Computed values

Compound, Symmetry, Method, Remark, Result, expt.
Ag2MgSiSe4, Pmn21, r2SCAN+rVV10, -, formation energy per atom -0.59 eV per atom, -
Sr2P2Se6, P21/c, DFT-HSE06, -, calculated direct gap Eg^dir 3.18 eV, -
Ba5ScO6, C2/m, DFT-r2SCAN, -, rigidity modulus 42 GPa; elastic modulus (E) 108 GPa, -
PbBi4Te7, P-3m1, optB86b-vdW, -, ρ 7.74 g/cc; formation energy ΔEcp relative to the most competing phases 1 meV per atom, "density = 7.89 g/cm³ (kochkarite, calculated from X-ray cell)"
Be35MoO36, P3m1, DFT-r2SCAN, -, magnetic moment 0.00 Bohr magnetons per atom, -
Ag3SnTe3, P21/c, DFT-r2SCAN, -, ρ 6.17 g/cc; formation energy ΔEcp relative to the most competing phases 82 meV per atom; cohesion energy 2.74 eV per atom, -
La2B4O9, P-1, an estimate of Ce³⁺'s light (r2SCAN+U ΔSCF and a learned potential's force constants), -, estimated ΔE_Stokes(Ce³⁺) 0.58 eV; estimated FWHM of each of the two Ce³⁺ emission bands at 300 K 309 meV, -
Co8Al, I4/mmm, DFT-r2SCAN, -, magnetic moment 1.52 Bohr magnetons per atom, -
Pd16B3, C2/c, DFT (LDA), -, mean atomic volume 13.2 Å3/atom, -
Cu2GeTe2S(121) slab, Imm2, DFT-r2SCAN, -, E_surf 0.38 J/m^2, -
Pa3Al, I4/mmm, DFT-r2SCAN, -, formation energy per atom -0.13 eV per atom, -
β-Rb2C2O4, -, DFT-HSE06, -, calculated bandgap 4.69 eV, -
Sr2IrO4, I41/acd, r2SCAN+rVV10, the magnetic order is undecided, maximum local magnetic moment 0.47 μB; saturation magnetization 0.12 T; abs(P(EF)) 78 %; magnetic energy difference ΔE = E_other − EFM (lowest-energy other order) 0.0 meV per magnetic atom, "ordered moment = 0.36 μB (tetragonal layered perovskite, single crystal, for Ir, single-crystal neutron scattering), saturation moment per atom = 0.02 μB (weak ferromagnetic net moment from canted spins)"
Cr4RhSn3(PO4)8, Cm, r2SCAN+U, the magnetic order is undecided, maximum local magnetic moment 2.99 μB; saturation magnetization 0.27 T; abs(P(EF)) 100 %; magnetic energy difference ΔE = E_other − EFM (lowest-energy other order) -1 meV per magnetic atom, -
Ba9Y2Si6O24, R-3, DFT-r2SCAN, -, ρ 5.05 g/cc; formation energy ΔEcp relative to the most competing phases 5 meV per atom; cohesion energy 6.33 eV per atom, -
Zr3TiFe8, R3m, DFT-r2SCAN, -, mean atomic volume 14.5 Å3/atom, -
Zr7N8(-212) slab, P-1, DFT-r2SCAN, "on (−212), O next to Zr, H to N and Zr", activation barrier Ea for H2O(ads) dissociation calculated with the r2SCAN functional 0.07 eV; r²SCAN transition state energy for dissociative chemisorption of H2O -0.833 eV, -
Ni2HfSb, P63/mmc, DFT-PBEsol, -, mean atomic volume 15.3 Å3/atom, -
Sc3GeTe2, Immm, r2SCAN+rVV10, -, magnetic moment 0.00 Bohr magnetons per atom, -
HfNi2Si3(114) slab, I4/mmm, RPBE, -, hydrogen adsorption energy calculated with the RPBE functional -0.692 eV; ΔE_ads(CO) at the RPBE level -1.46 eV; RPBE adsorption energy of H relative to that of CO 0.77 eV, -
In8CrSi7O28, Cm, B3LYP, -, ρ 4.93 g/cc; formation energy ΔEcp relative to the most competing phases 8 meV per atom, -
C15 ZrCo2, Fd-3m, DFT-r2SCAN, -, magnetic moment 0.67 Bohr magnetons per atom, -
Sr2CuAl7, P-4m2, DFT-r2SCAN, -, transport spin polarization (negative if minority spins dominate) 0.00 %; smallest unscreened plasma frequency for any polarisation direction 1.93 eV; maximum plasma frequency over all directions 4.88 eV; ρλ 22.6 10⁻¹⁶ Ω m²; best-axis resistivity scaling figure of merit ρ0 × λ 16.8 10⁻¹⁶ Ω m²; ρλ along the worst axis 71.7 10⁻¹⁶ Ω m², -
delta′-SrSiO3, P21/c, DFT-r2SCAN, -, magnetic moment 0.00 Bohr magnetons per atom, -